DFT results

According to HSE06, a phosphorus substitutional on nitrogen (P_N) in AuTi₃N [Cmcm, #63] (1 in every 6 substituted) has an electronic density of states near the Fermi level (within about 0.4 eV) of 0.490 states/eV per atom.
According to r2SCAN, a sulfur substitutional on arsenic (S_As) in Ga₄PAs₂Sb [P4̄m2, #115] (1 in every 8 substituted) has an a-axis lattice constant of 4.072 Å, a unit cell dimension c of 11.40 Å, an average distance from the dopant site to its 4 nearest neighbors of 2.479 Å and an atomic volume change ΔΩ/Ω0 of 0.191 %.
At the PET-OMat-S (machine-learned potential) level, Ga₄InP₅ [R3m, #160] shows an average volume per atom of 22.0 Å^3/atom.
At the PBEsol level, MnMg₆O₈ [Fm3̄m, #225] shows a Voigt–Reuss–Hill shear modulus of 106.1 GPa, an E_Hill of 255.7 GPa, a C11 of 268.9 GPa and a C12 of 82.58 GPa.
According to r2SCAN, chalcopyrite AGSe has an average volume per atom of 24.9 Å^3/atom. Measurements on it find a volume of 24.26 Å³/atom (diffraction).
At the PBEsol level, Ir₂YO₆ [P3̄1m, #162] (remark: not the ground state) shows an average volume per atom of 12.3 Å^3/atom.
At the rev-vdW-DF2 level, a neutral native tin interstitial (Snᵢ) in SnCuBa [P6₃/mmc, #194] (relative to the pure elements, supercell of 24 atoms) (remark: doubtful: it includes the strain energy of another functional's geometry) shows a defect formation enthalpy ΔHf of -0.24 eV.
At the HSE03 level, the (10-10) surface of ZrRh3Zn2 [P-3m1] (11.3 Å film) (remark: doubtful: it includes the strain energy of another functional's geometry) shows a surface formation energy of 2.12 J/m2.
At the r2SCAN level, the (11-20) surface of LiBC [P63/mmc] (4.1 Å film) shows a CBM depth below vacuum of 3.47 eV.
According to HSE06, the (110) surface of RhPt5 [P4/mmm] (7.8 Å film) has a vacuum work function of 5.57 eV.
At the r²SCAN+D3(BJ) level, a sulfur substitutional on phosphorus (S_P) in InNb₄C₂P [P6̄m2, #187] (1 in every 4 substituted) shows an electronic density of states near the Fermi level (within about 0.4 eV) of 0.397 states/eV per atom.
At the HSE06 level, the (11-20) surface of Y4RuCu2Zn [R-3m] (9.7 Å film) shows an electronic density of states near the Fermi level (within about 0.2 eV) of 0.630 states/eV per atom.
At the r2SCAN level, LaIrPdAs2 [P4/nmm] shows an a-axis lattice constant of 4.424 Å and a unit cell dimension c of 9.834 Å.
At the HSE06 level, MoYN₃(010) [P2₁/m, #11] (thickness t = 7.3 Å) shows a calculated direct gap Eg,dir of 2.376 eV.
According to r²SCAN-L, TiHf₆C₇ [R3̄m, #166] has an electronic density of states near the Fermi level (within about 0.4 eV) of 0.138 states/eV per atom.
At the HSE12 level, PdCoSb₂ [P3̄m1, #164] shows a calculated Eg of 0.00 eV.